Computed values

According to r²SCAN+DMFT at 600 K with a fixed double counting, paramagnetic, Co<sub>3</sub>Mn<sub>2</sub>VB<sub>3</sub> (Pmma) (double counting: fixed, bands: r2scan, kelvin: 600) has a paramagnetic DMFT band gap of 0.0 eV, a long-lived local magnetic moment (DMFT) of 1.58 μB and an instantaneous local moment (DFT+DMFT) of 2.44 μB. According to r2SCAN meta-GGA, CrRu2Rh2 (Cmcm) has a maximum on-site magnetic moment of 2.52 μB, a μ<sub>0M</sub> of 0.00 T, an absolute value of the spin polarization at E<sub>F</sub> of 0.00 % and an energy advantage of parallel spin alignment over the best alternative arrangement of -163 meV per magnetic atom. According to r2SCAN meta-GGA, InN (treated as non-magnetic) has an enthalpy of formation of -0.10 eV/atom. When InN (wurtzite, P63mc) is measured, the formation enthalpy is -21 kJ/mol, or -0.109 eV/atom (298 K). At the HSE06 hybrid DFT level, Au<sub>2</sub>AgO<sub>4</sub> (Cmmm) shows a calculated band-gap energy of 1.43 eV. According to r2SCAN meta-GGA, CuSrS<sub>2</sub>O<sub>6</sub> (P-1) (remark: the magnetic order is undecided) has a magnetic moment per atom of 0.05 μ_B/atom. According to HSE06+D3, CuAg<sub>3</sub>TeSe (I2<sub>1</sub>3) has a volume of 20.4 Å^3/atom. At the r²SCAN+U level, V<sub>2</sub>Fe<sub>3</sub>O<sub>8</sub> (P-1) shows a mass density of 4.87 g/cm3 and a formation energy with respect to competing phases of 28 meV per atom. According to r²SCAN with spin-orbit coupling in second variation, TaFe5C (P4/mmm) has an orbital contribution μ<sub>L</sub> to the moment of the most magnetic atom in r²SCAN of 0.049 μB. According to r2SCAN meta-GGA, OsRuTi<sub>2</sub> (Fm-3m) has a G-modulus of 132 GPa and an elastic modulus (E) of 337 GPa. At the r²SCAN+U level, Hf<sub>2</sub>InFeO<sub>6</sub> (P2<sub>1</sub>/c) shows a mass density of 8.09 g/cm3 and a formation energy with respect to competing phases of 76 meV per atom. According to r2SCAN meta-GGA, OsSr<sub>2</sub>C<sub>2</sub> (P-3m1) has an enthalpy of formation of -0.05 eV/atom. According to r²SCAN+DMFT at 600 K with a fixed double counting, TiHf<sub>2</sub>Li<sub>4</sub>S<sub>6</sub> (P2<sub>1</sub>/m) (double counting: fixed, bands: r2scan, kelvin: 600) has a proportion of states on the magnetic ions at the poorer edge of the DMFT band gap, defined as 0 if the gap is absent or set by a broad band of 0.00 %. According to HSE06 hybrid DFT, NaTcO(AsO4) (C2/c) has a magnetic moment per atom of 0.00 μ_B/atom. According to r²SCAN+rVV10, HfInPSe<sub>6</sub> (P2<sub>1</sub>/m) (treated as non-magnetic) has a mass density of 5.49 g/cm3 and an E<sub>coh</sub> per atom of 3.95 eV/atom. At the r2SCAN meta-GGA level, NbBiO<sub>4</sub> (Imm2) shows a volume of 16.4 Å^3/atom. Measurements on NbBiO4 (P-1) find a volume of 13.55 Å³/atom (diffraction). According to r2SCAN meta-GGA, the RhCoS<sub>3</sub> (11-23) surface (R-3) (treated as non-magnetic) has a surface formation energy of 1.01 J/m². At the r2SCAN meta-GGA level, Pa2CrSi2 (C2/c) shows a magnetic moment per atom of 0.00 μ_B/atom. At the DFT (PBEsol) level, the AlNbMn<sub>2</sub> (100) surface (Fm-3m) shows a surface formation energy of 2.58 J/m². At the r²SCAN+rVV10 level, Zn<sub>3</sub>Co<sub>2</sub>Sb<sub>4</sub> (P-1) shows an enthalpy of formation of -0.03 eV/atom. According to r²SCAN+U, Ba2CoFe2O7 (P-421m) has a G-modulus of 32 GPa and an elastic modulus (E) of 84 GPa. According to r2SCAN meta-GGA, Ga3C (C2) has an enthalpy of formation of 0.03 eV/atom. At the r2SCAN meta-GGA level, Cu<sub>2</sub>WBa (P-3m1) shows an enthalpy of formation of 0.05 eV/atom. According to a learned potential, on a structure that the potential relaxed and DFT didn't, LuCo2Tl (Pmma) has a V<sub>MLIP</sub> (MLIP-relaxed geometry, not DFT-relaxed) of 17.42 Å^3/atom, a formation energy from a machine-learning potential on its own relaxed structure without DFT relaxation of -0.196 eV/atom and an energy relative to competing phases from a machine-learning potential, on a geometry optimized with the potential but not with DFT of 41 meV per atom. According to r²SCAN+U, V3MoO6 (Ia-3) has an enthalpy of formation of -2.37 eV/atom. At the r2SCAN meta-GGA level, SiP<sub>2</sub>O<sub>7</sub> (C2/c) shows a bulk modulus B of 164 GPa. According to r²SCAN+U, Mn<sub>2</sub>BiO<sub>6</sub> (P-31m) has a mass density of 6.87 g/cm3 and a formation energy with respect to competing phases of -12 meV per atom. At the r²SCAN, harmonic level, SrO<sub>2</sub> (P1) shows a lowest Γ-point optical phonon frequency (r2SCAN, negative if imaginary) of 49 cm-1, a maximum Γ-point phonon frequency ω<sub>max</sub> (r²SCAN, no non-analytic term correction) of 1062 cm-1, a r2SCAN minimum phonon frequency ω<sub>min</sub> over cell-doubling modes (< 0 if imaginary) of 21 cm-1, a r2SCAN imaginary soft-mode frequency (most negative value, 0 if none) of 0 cm-1, a maximum phonon frequency (r2SCAN) of 1067 cm-1 and a centre of gravity of the r²SCAN vibrational density of states of 291 cm-1. As measured, SrO2 (I4/mmm) has a highest zone-centre phonon of 865 cm⁻¹ (powder, Raman). At the r2SCAN meta-GGA level, GaFe<sub>2</sub>Rb<sub>3</sub>O<sub>6</sub> (P2<sub>1</sub>) shows a magnetic moment per atom of 0.00 μ_B/atom. According to r²SCAN+rVV10, CoCePN (P4/nmm) has a mass density of 7.43 g/cm3, an E<sub>coh</sub> per atom of 5.74 eV/atom and a N(E<sub>F</sub>) of 0.742 per eV per atom. According to r2SCAN meta-GGA, MnRu3As8 (P2/m) has an enthalpy of formation of -0.39 eV/atom. At the r2SCAN meta-GGA level, Ni<sub>3</sub>CoSi<sub>2</sub> (Pmn2<sub>1</sub>) shows an enthalpy of formation of -0.47 eV/atom. According to r2SCAN meta-GGA, PtZnBaTe<sub>3</sub> (Pmn2<sub>1</sub>) has a magnetic moment per atom of 0.00 μ_B/atom.